DFT results

Task: estimate the OFR2 result for orthorhombic SbF3 (Ama2).
Answer: E_f -2.24 eV per atom
When it is measured, the formation enthalpy is -915.5 kJ/mol (orthorhombic, 298 K).

Q: What does BEEF-vdW give for tetragonal Ru2Ge3?
A: The a-axis lattice constant is 5.804 Å and the c is 9.388 Å.
Experimentally, it has a = 5.67, c = 9.184 Å (diffraction).

Q: What does LDA give for Bi2Mo2O9 (P21/c)?
A: The V/N is 14.0 A^3/atom.
When it is measured, the volume is 14.81 Å³/atom (diffraction).

Task: estimate the r²SCAN+D4 result for orthorhombic CdSmCsSe3 (Cmcm).
Answer: V/N 32.4 A^3/atom
As measured, CdSmCsSe3 (Cmcm) has a volume of 31.66 Å³/atom (153 K, diffraction).